Simulation summary

We ran r²SCAN on cotunnite-type calcium dihydride and found that its formation energy is -0.68 eV per atom. Measurements on it find a formation enthalpy of -181 kJ/mol. When rock-salt CaO (Fm-3m) is calculated with BEEF-vdW, the TO phonon at Γ is 252 cm⁻¹. Experimentally, CaO (Fm-3m) has a zone-centre TO phonon of 295 cm⁻¹. We ran rev-vdW-DF2 on CaC2-type potassium hyperoxide and found that its spin moment of O is 0.33 μB. When cubic aluminium arsenide is calculated with PBEsol, the electronic permittivity is 9.52. Experimentally, AlAs (F-43m) has an electronic permittivity of 8.16. When S3 Sn1 Zr1 (Pnma) is calculated with r2SCAN0 (remark: without LO-TO splitting), the highest zone-center phonon is 347 cm⁻¹. Experiment gives S3 Sn1 Zr1 (Pnma) a highest zone-centre phonon of 331.5 cm⁻¹ (single crystal, 5 K, Raman). When rock-salt rubidium fluoride (Fm3̄m) is calculated with HSE06, the calculated band gap is 7.51 eV. Experimentally, it has a band gap of 10.0 eV (cubic NaCl). We ran vdW-DF2 on antimony sulfide bromide (Pnma) and found that its formation energy is -0.49 eV per atom. We ran r2SCANh on gadolinium monosilicide (Pnma) and found that its formation energy is -0.84 eV per atom. When In4 P6 S18 (P2₁/c) is calculated with revPBE (remark: it relaxed far from the starting structure), the formation energy is -0.34 eV per atom. We ran r2SCAN0 on fcc Ca (Fm-3m) and found that its isotropic shear modulus is 11.6 GPa, its isotropic Young's modulus is 28.6 GPa, its isotropic Poisson's ratio is 0.227, its elastic constant C11 is 24.2 GPa, its elastic constant C12 is 14.0 GPa and its elastic constant C13 is 14.0 GPa. In experiments on it, the shear modulus is 7.38 GPa (348 K), the Young's modulus is 19.6 GPa (α (Cu type, fcc), 348 K), the Poisson's ratio is 0.31 (348 K), the C11 is 27.8 GPa (inelastic neutron scattering) and the C12 is 18.2 GPa. When As2 Mn2 Zn1 (P3̄m1) is calculated with AM05, the calculated band gap is 0.00 eV. We ran PBE+D3 on trinickel phosphide (I4̄) and found that its elastic constant C33 is 298 GPa, its elastic constant C44 is 69.3 GPa and its elastic constant C66 is 87.1 GPa.